{"compound": "Ce2LuO6Y", "space_group": "P3m1", "method": "SevenNet-l3i5 (machine-learned potential)", "VRH shear modulus G [GPa]": 33.20, "Young's modulus E in the Hill approximation [GPa]": 91.10, "elastic modulus C11 [GPa]": 200.4, "elastic modulus C12 [GPa]": 129.9, "elastic modulus C13 [GPa]": 80.35, "elastic modulus C33 [GPa]": 134.1}
{"compound": "CdCoF4", "space_group": "Cmmm", "method": "GGA-PBEsol", "VRH shear modulus G [GPa]": 26.88, "Young's modulus E in the Hill approximation [GPa]": 74.13, "largest atomic spin magnetic moment [μB]": 2.674, "VRH Poisson's ratio": 0.379, "longitudinal sound velocity vl (polycrystalline) [km s⁻¹]": 5.176, "transverse sound velocity vt of the polycrystalline aggregate [km s⁻¹]": 2.285}
{"compound": "Mg4MnO5", "space_group": "I4/mmm", "method": "MACE-MPA-0 (machine-learned potential)", "remark": "without LO-TO splitting", "ω_max(Γ) [1/cm]": 516}
{"compound": "Ru3SiSnY", "space_group": "P-6m2", "method": "r²SCAN", "density of states N(E) averaged over approximately EF ± 0.2 eV [states/eV per atom]": 0.697, "spin polarization near EF [%]": -27.85, "largest atomic spin magnetic moment [μB]": 0.488}
{"compound": "Bi2O3", "space_group": "Fd-3m", "system": "(111) biaxial strain, ε∥ = +1%, ε⊥ = 0", "method": "HSE06@PBE", "computed band gap [eV]": 3.95, "lab value": "unstrained Bi2O3 (tetragonal): band gap 2.78 eV"}
{"compound": "ordered In0.5Ga0.5P0.5Sb0.5", "space_group": "R3m", "method": "PBE+D3(BJ)", "volume [A^3/atom]": 27.1}
{"compound": "ErGa2", "space_group": "P6/mmm", "system": "(10-10) biaxial strain, ε∥ = +1%, ε⊥ = 0", "method": "SCAN", "computed band gap [eV]": 0.00}
{"compound": "NiO8Ta2Zn2", "space_group": "C2/c", "method": "PBE+U", "largest atomic spin magnetic moment [μB]": 1.800}
{"compound": "Ti2W2Cu", "space_group": "Cm", "method": "EAM (force field)", "remark": "doubtful: it relaxed to a cell whose proportions differ from the given one's by over 8%; without LO-TO splitting", "ω_max(Γ) [1/cm]": 308}
{"compound": "Se8Sn3Zr", "space_group": "P-3m1", "system": "(0001) in-plane biaxial strain of -1.5%", "method": "r²SCAN", "average electron effective mass [m0]": 0.50}
{"compound": "B2GaSb3", "space_group": "Cc", "method": "GGA-PBEsol", "average electron effective mass [m0]": 0.28}
{"compound": "HgO14P4V2", "space_group": "P-1", "system": "(010) in-plane biaxial strain of -2%", "method": "AM05", "magnetization M [μ_B/atom]": 0.14}
{"compound": "Mn2PdRu", "space_group": "P4/mmm", "method": "PET-OMat-S (machine-learned potential)", "remark": "doubtful: it relaxed to a cell whose proportions differ from the given one's by over 8%", "VRH shear modulus G [GPa]": 56.09, "Young's modulus E in the Hill approximation [GPa]": 150.1, "elastic modulus C11 [GPa]": 200.9, "elastic modulus C12 [GPa]": 146.5, "elastic modulus C13 [GPa]": 129.7, "elastic modulus C33 [GPa]": 185.1}
{"compound": "HSeY", "space_group": "P-6m2", "system": "ε = +2.4% along [11-20], all other strain components zero", "method": "DFT-LDA", "remark": "without LO-TO splitting", "ω_max(Γ) [1/cm]": 1113}
{"compound": "Ag2AsClTl2", "space_group": "Pmn2_1", "system": "-1% [001] uniaxial strain", "method": "GGA-PBE", "longest Ag bond length in the first coordination shell [Å]": 2.712, "⟨ε⊥⟩ [%]": 0.423}
{"compound": "ZrAs", "space_group": "Fm-3m", "method": "r2SCAN+rVV10", "volume [A^3/atom]": 20.2, "lab value": "ZrAs (P63/mmc): volume 20.16 Å³/atom (diffraction)"}
{"compound": "WMo3S8", "space_group": "Imm2", "system": "+2.4% biaxial strain in the (010) plane", "method": "DFT-LDA", "average electron effective mass [m0]": 0.61}
{"compound": "SSeW", "space_group": "P-6m2", "method": "DFT-LDA", "computed band gap [eV]": 0.83, "lab value": "SSeW (P3m1): optical gap 1.9 eV (film, 1 layer, 0 K, photoluminescence)"}
{"compound": "CoNiB2", "space_group": "P4/mmm", "method": "GGA-PBE", "density of states N(E) averaged over approximately EF ± 0.2 eV [states/eV per atom]": 0.447, "average electron speed at the Fermi level [10⁵ m/s]": 4.290, "spin polarization near EF [%]": 19.20, "largest atomic spin magnetic moment [μB]": 0.574, "directionally averaged bare plasma frequency [eV]": 6.184, "in-plane Drude plasma frequency [eV]": 6.521}
{"compound": "GaSe", "system": "2D slab", "method": "PW91", "EA [eV]": 3.79}
{"compound": "NaO2V", "space_group": "C2/m", "system": "(100) in-plane biaxial strain of +1.6%", "method": "GGA-PBEsol", "magnetization M [μ_B/atom]": 0.00}
{"compound": "HfSnTe4", "space_group": "I-4", "system": "(001) in-plane biaxial strain of +1.2%", "method": "GGA-PBE", "volume [A^3/atom]": 41.4}
{"compound": "Hf2O8SiZr", "space_group": "Cm", "method": "GGA-PBE", "⟨dNN⟩ (Si site, 8-fold coordination) [Å]": 2.329}
{"compound": "Cd5Se2Te3", "space_group": "I-4m2", "method": "DFT-LDA", "volume [A^3/atom]": 31.1}
{"compound": "AsIn3PSb", "space_group": "Imm2", "method": "GGA-PBE", "frequency of the lowest Γ-point optical mode (negative values denote imaginary frequencies) [1/cm]": 42.49}
{"compound": "As4Fe4RbSr", "space_group": "C2/m", "system": "lattice fixed to that of KSrFe4As4", "method": "rSCAN", "magnetization M [μ_B/atom]": 0.85}
{"compound": "LiInTe2", "space_group": "I-42d", "system": "on the lattice of LiGaTe2", "method": "GGA-PBEsol", "avg. NN distance rNN [Å]": 2.640, "⟨dNN⟩ (In site, 4-fold coordination) [Å]": 2.745}
{"compound": "HfZr2N3", "space_group": "P-3m1", "method": "GGA-PBE", "E_form [eV per atom]": -1.76}
{"compound": "Ge3S2Se", "space_group": "P-3m1", "method": "PBE0", "remark": "doubtful: the step to a band edge, which was taken from another method's bands, may not hold here", "computed minimum vertical band gap [eV]": 0.394}
{"compound": "F3O4PSn3", "space_group": "R3", "system": "+1.6% [1-100] uniaxial strain", "method": "GGA-PBE", "lattice constant c [Å]": 4.715, "density [g/cm3]": 4.031, "avg. NN distance rNN [Å]": 1.865, "shortest F nearest-neighbour distance [Å]": 2.118, "longest F bond length in the first coordination shell [Å]": 2.342, "⟨ε⊥⟩ [%]": -0.259, "lab value": "unstrained F3O4PSn3 (R3): a = 11.87, c = 4.69 Å (diffraction)"}
{"compound": "MoSe4Ta", "system": "2D slab", "method": "GGA-PBE", "density of states N(E) averaged over approximately EF ± 0.2 eV [states/eV per atom]": 0.575}
{"compound": "ordered In0.5Ga0.5P", "space_group": "P3m1", "system": "(0001) in-plane biaxial strain of -1.5%", "method": "GFN1-xTB (tight binding)", "frequency of the lowest Γ-point optical mode (negative values denote imaginary frequencies) [1/cm]": 39.26}